DFT results

| compound | symmetry | case | theory | calculated E_gap [eV] | experiment |
|---|---|---|---|---|---|
| triclinic Rh6Ni6Y2As8H | P1, triclinic | without spin polarization | DFT-r2SCAN | 0.00 | - |
| rhombohedral cadmium gallium selenide (CdGa2Se4) | R3, rhombohedral | - | DFT-HSE06 | 2.39 | CdGa2Se4 (defect chalcopyrite, I-4): band gap 2.43 eV (298 K) |
| Mg3HgBe4F16 | P-4 | - | DFT-r2SCAN | 4.69 | - |
| tetragonal titanium iridium oxide Ti2IrO6 | P42/mnm, tetragonal | - | DFT-HSE06 | 0.87 | - |
| Lu3GeV8O24 | P1 | - | DFT-HSE06 | 2.32 | - |
| Al2Hf4N3 | P-3m1 | - | DFT-r2SCAN | 0.00 | - |
| hexagonal Ga3Ti12KC6O6 | P-62m, hexagonal | - | DFT-r2SCAN | 0.00 | - |
| Sr2PdSe | R-3m | - | r2SCANh | 1.20 | - |
| trigonal HfSrTeO6 | P312, trigonal | - | PBE0 | 5.45 | - |
| tetragonal indium gallium nitride InGaN2 | P-4m2, tetragonal | - | DFT-HSE06 | 1.08 | In0.5Ga0.5N (alloy, wurtzite, P63mc): band gap 1.75 eV (film, 295 K, optical absorption) |
| monoclinic ZnK2B2O5 | C2/c, monoclinic | - | DFT-HSE06 | 5.47 | - |
| trigonal cobalt aluminum germanide Co2Al2Ge | P3m1, trigonal | - | DFT-r2SCAN | 0.00 | - |
| rhombohedral lead indium iodide PbInI3 | R-3, rhombohedral | - | HSE06+D3 | 2.56 | - |
| trigonal aluminum tungsten oxide Al2WO6 | P321, trigonal | - | DFT-HSE06 | 4.06 | - |
| orthorhombic bismuth indium sulfide Bi2In3S7 | Cmc21, orthorhombic | - | r2SCAN+rVV10 | 0.00 | - |
| tetragonal cadmium beryllium telluride CdBe4Te5 | P-4m2, tetragonal | - | DD-RSH-CAM with spin-orbit coupling | 2.31 | - |
| triclinic copper magnesium cobalt oxide Cu3Mg5CoO9 | P-1, triclinic | - | DFT-HSE06 | 2.73 | - |
| trigonal molybdenum gold boride MoAu2B4 | P-3m1, trigonal | - | DFT-r2SCAN | 0.00 | - |
| tetragonal intermetallic Ca2Sc3RuSn2 | P4/mmm, tetragonal | - | DFT-r2SCAN | 0.00 | - |
| triclinic PdIn7V7O32S | P1, triclinic | - | r2SCANh | 2.39 | - |
| trigonal niobium gallium germanide NbGaGe | P3212, trigonal | - | r2SCAN+rVV10 | 0.00 | - |
| triclinic hafnium titanate (HfTiO4) | P-1, triclinic | - | DFT-HSE06 | 4.96 | HfTiO4 (orthorhombic, Pbcn): optical gap 3.42 eV (film, annealed, indirect allowed transition, XPS Hf:Ti 0.38:0.62, optical absorption) |
| tetragonal strontium iodide (SrI2) | P42/mnm, tetragonal | - | DFT-HSE06 | 4.83 | - |
| monoclinic Bi3GeVMoO12 | Cc, monoclinic | - | DFT-HSE06 | 3.63 | - |
| rhombohedral GaSiTe | R-3m, rhombohedral | - | r2SCAN+D4 | 0.93 | - |
| EuHg7Zn8Se8S8 | R3m | - | HSEsol | 0.44 | - |
| triclinic SnVO7P | P-1, triclinic | - | r2SCAN+rVV10 | 3.73 | - |
| orthorhombic hafnium tantalum nitride Hf3TaN2 | Cmcm, orthorhombic | - | DFT-HSE06 | 0.00 | - |
| orthorhombic barium magnesium germanide Ba3Mg4Ge4 | Immm, orthorhombic | - | r2SCANh | 0.10 | - |
| monoclinic scandium vanadate (ScVO4) | P2/c, monoclinic | - | DFT-HSE06 | 3.38 | ScVO4 (I41/amd): optical gap 3.49 eV (77 K, lowest band of the luminescence excitation spectrum) |
| MgNbIrZn | F-43m | - | DFT-r2SCAN | 0.95 | - |
| monoclinic yttrium hafnium fluoride YHfF7 | P21, monoclinic | - | DD-r2SCANH with spin-orbit coupling | 12.84 | - |